First-principles data

Formula & Symmetry & System & Method & Average volume per atom [Å3/atom] & experiment \\
\hline
Ti$_{4}$AsSiN$_{2}$ & P$\bar{6}$m2 & - & PBEsol & 12.3 & - \\
LaY3Se8 & Cm & - & PBEsol & 26.5 & - \\
NbAs & R3m & - & OFR2 & 17.6 & NbAs (I41md): volume 17.39 Å³/atom (diffraction) \\
Ga2Al2TeS3Se2 & P1 & - & r²SCAN & 25.1 & - \\
InGaAs$_{2}$ & R3m & - & HISS & 25.1 & - \\
Ti$_{2}$VCu & P4$_{2}$/mmc & - & r²SCAN+SOC & 14.4 & - \\
BaSi$_{2}$ & P4$_{3}$32 & -2% biaxial strain in the (111) plane & MACE-MPA-0 (machine-learned potential) & 24.7 & unstrained BaSi2 (P-3m1): volume 25.20 Å³/atom (diffraction) \\
Ta$_{2}$GaC MAX phase & P6$_{3}$/mmc & +2.4% biaxial strain in the (0001) plane & HSE06 & 14.5 & - \\
Rb$_{2}$PdF$_{2}$I$_{2}$ & Pmm2 & - & SevenNet-0 (machine-learned potential) & 32.5 & - \\
Ag2CdVTe4 & I-42m & -0.5% uniaxial strain along [001] & r²SCAN & 31.9 & - \\
hexagonal WSi$_{2}$ & P6$_{2}$22 & +0.8% uniaxial strain along [11-20] & N12 & 13.5 & unstrained WSi2 (I4/mmm): volume 13.48 Å³/atom (diffraction) \\
LaCoPoO$_{6}$ & P312 & +4.5% biaxial strain in the (0001) plane & PET-MAD-S 1.6 (machine-learned potential) & 14.2 & - \\